HLE17 predicts that Ca2PbCl6 in P-31m (P-31m order with 67% unlike pairs) has a theoretical band gap Eg of 5.04 eV.
PET-MAD-S 1.6 (machine-learned potential) predicts that chalcopyrite MgP₂Si has a formation energy of -0.53 eV per atom.
AM05 gives CaSe₂Y in P6₃/mmc a formation energy of -1.93 eV per atom.
PET-OMat-S (machine-learned potential) predicts that Hf₂Ir₂Zn in P4/mbm has a formation energy of -0.67 eV per atom.
MACE-MPA-0 (machine-learned potential) gives TiAuB in P-3m1 a stiffness matrix element C44 of 10.84 GPa and a Poisson's ratio (Voigt–Reuss–Hill average) of 0.322.
HSE06 predicts that PtReSe₂Te₂ in P3̄m1 (remark: doubtful: it includes the strain energy of another functional's geometry) has a formation energy of -0.13 eV per atom.
PET-OMat-S (machine-learned potential) gives AlCo₄Mn₃ in Cmmm (Cmmm order with 42% unlike pairs) an aggregate shear-wave velocity VS of 3.501 km/s and an elastic-constant Debye temperature TD of 515.4 K.
PBEsol predicts that Pd₄ScSr₂YZn₄ in C2/m has a volume of 20.8 Å³ per atom.
MS1 predicts that Bi₄SSeTe₄ in Cm has a reciprocal of the direction-averaged inverse hole effective mass of 0.278 m_0.
PBEsol gives Zr2HgAl in Cmmm an electronic DOS in a window of about ±0.2 eV centered on the Fermi energy of 0.658 states/eV per atom, a Fermi velocity averaged over the Fermi surface of 4.039 10⁵ m/s and a relative energy E_rel (reference: P4/mmm structure) of 23.55 meV atom⁻¹.
MACE-MPA-0 (machine-learned potential) predicts that AlIrO₄ in Pmmm (Pmmm order with 0% unlike pairs) has a ΔE relative to the I41md configuration of 91.65 meV atom⁻¹.
DD-r2SCANH predicts that C₃H₂₀Cl₂N₂O₅Pt in P1̄ (at 0.5 GPa) has a theoretical band gap Eg of 5.70 eV.
r2SCAN predicts that VNbCo6 in P-6m2 has a volume of 11.1 Å³ per atom.
MACE-MPA-0 (machine-learned potential) predicts that Al₂In₂S₃Se in C2/m (C2/m order with 60% unlike pairs) has an aggregate shear-wave velocity VS of 1.659 km/s and an elastic-constant Debye temperature TD of 180.9 K.
In experiments on C24H12 (P21/c), the optical gap is 2.8 eV (film, 100 nm, electron energy-loss spectroscopy). HISS gives coronene (C₂₄H₁₂) (at 1 GPa) a theoretical band gap Eg of 3.01 eV.
evGW0@r2SCAN gives BaLa₂O₄ in Cmcm (+1.5% uniaxial strain along [100]) a theoretical band gap Eg of 4.15 eV.
PET-OMAD-S (machine-learned potential) gives C₆Si₅Sn in R3 a volume of 11.2 Å³ per atom.
SCAN+rVV10 predicts that Mn₂O₅Sr₃ in Immm has an electronic DOS in a window of about ±0.2 eV centered on the Fermi energy of 0.127 states/eV per atom, a spin polarization around the Fermi energy of 16.13 % and a highest spin moment of any atom of 3.356 μB.
MACE-MPA-0 (machine-learned potential) gives TaNb2Ru8Co in Cm (-1.5% biaxial strain in the (001) plane) a strain energy per atom of 10.11 meV atom⁻¹ and a mean in-plane stress σ∥ (positive = tensile) of -7.617 GPa.
GFN1-xTB (tight binding) gives HfSe₈Ti₃ in C2/m (+1.5% biaxial strain in the (001) plane) (remark: doubtful: it relaxed to a cell whose proportions differ from the given one's by over 8%) a volume of 20.9 Å³ per atom.
HSE06 gives Ga₂In₅N₈Sb in P3m1 (on the lattice of In5Ga2AlN8) an electronic DOS in a window of about ±0.4 eV centered on the Fermi energy of 0.077 states/eV per atom.
r2SCAN predicts that AgZnBi in C2/m (-1.2% biaxial strain in the (010) plane) has a longest Bi–X distance (X = first-shell neighbor) of 3.751 Å and a relative change in the (010) interplanar spacing of 1.002 %.
optB88-vdW gives Ag2Cu2Zn in R-3m (remark: doubtful: it includes the strain energy of another functional's geometry) a formation energy of 0.06 eV per atom.
PBEsol gives Al₃CoHfNi₂Zr₂ in Amm2 (-2% biaxial strain in the (001) plane) an electronic DOS in a window of about ±0.2 eV centered on the Fermi energy of 0.655 states/eV per atom, a strain energy per atom of 8.604 meV atom⁻¹ and a mean in-plane stress σ∥ (positive = tensile) of -4.748 GPa.